DFT results

With PBE+D3(BJ), we obtain for a neutral Li-on-Sb antisite in LiSbTe2 in R-3m (under -1% of biaxial strain in the (0001) plane (on the ordered crystal's own axes), 28-atom cell, from the pure elements) an E_form of -0.73 eV.
With DFT (PBEsol), we obtain for As substituting for C (site 2 of 3) in Ge5C3 in Cm (11.1% As) a length of lattice vector a of 11.03 angstrom, a cell length b of 3.423 angstrom, a lattice parameter c of 6.495 angstrom, a mean separation between the doped site and its nearest neighbour (NN) of 2.023 angstrom and an atomic volume change ΔΩ/Ω_0 of 5.602 %.
Calculations on MgCdZn2S4 in R3m with hybrid DFT (HSE06) yield a theoretical E_gap of 2.86 eV.
With PET-OMAD-S+D3(BJ) (machine-learned potential), we obtain for In6As3SbP2 in P31m an average volume per atom of 27.3 Å^3/atom.
Calculations on In4GaP2As3(1 0 0) surface in Imm2 (4.2 Å film) with DFT (PBE) yield an ionization potential (IP) of 5.15 eV.
With MACE-MPA-0 (machine-learned potential), we obtain for a neutral Mn vacancy in tetragonal CuMnAs in P4/nmm (24-atom cell, from the pure elements) an E_form of -0.09 eV.
With DFT (PBEsol), we obtain for TiWN in P3m1 an elastic constant C13 of 190.7 GPa, an elastic constant C33 of 469.4 GPa, an elastic constant C44 of 128.1 GPa, a Poisson's ratio from the Hill-averaged bulk and shear moduli of 0.277, a polycrystalline longitudinal elastic wave velocity v_l of 6.394 km s⁻¹ and a transverse sound velocity v_t of the polycrystalline aggregate of 3.552 km s⁻¹.
Calculations on the (11-20) surface of SnGeSSe in R3m (6.0 Å film) with DFT (PBE) yield a theoretical direct gap E_g,dir of 1.309 eV.
Calculations on CsCl-type RuAl(1 1 0) surface (6.4 Å film) with PBE+SOC yield a density of electronic states g(E) within roughly 0.2 eV on either side of the Fermi level of 0.969 states/eV per atom.
Calculations on AgCl in R-3m (under -3% of biaxial strain in the (111) plane) with DFT (PBE) yield a theoretical widest gap in the density of states around E_F of 0.835 eV and a theoretical HOMO-LUMO gap of 0.835 eV. Experiment gives unstrained AgCl (Fm-3m) a band gap of 3.2 eV (298 K).
With DFT (PBE), we obtain for a sheet of GeIBr (remark: doubtful: it includes the strain energy of another functional's geometry) a mixing energy relative to isostructural GeI2 and GeBr2 sheets of 4.268 meV per atom.
With Tersoff (force field), we obtain for ordered Si0.75Ge0.25 in Cc an average volume per atom of 19.0 Å^3/atom.
Calculations on the (10-10) surface of LiCl in P63mc (13.6 Å film) with DFT (PBE) yield an average distance from each atom to its closest neighbor of 2.341 angstrom, a slab thickness d between the centres of the outermost atoms of 11.48 angstrom and a shortest interatomic contact of 2.258 angstrom.
With HSE06@PBE, we obtain for a sheet of MoO3-II in P21/m (1 layer) a theoretical direct gap E_g,dir of 4.153 eV. As measured, MoO3 (orthorhombic alpha-MoO3, Pnma) has a smallest direct gap of 3.2 eV (nanostructure, diffuse reflectance spectroscopy).
Calculations on Mo at the Nb position (Mo_Nb) in ordered Ta0.5Nb0.5C in R-3m (1 in 7) with DFT (PBE) yield a density of electronic states g(E) within roughly 0.4 eV on either side of the Fermi level of 0.339 states/eV per atom.
Calculations on SnSi2 in Imm2 with DFT (PBEsol) yield an average volume per atom of 24.4 Å^3/atom.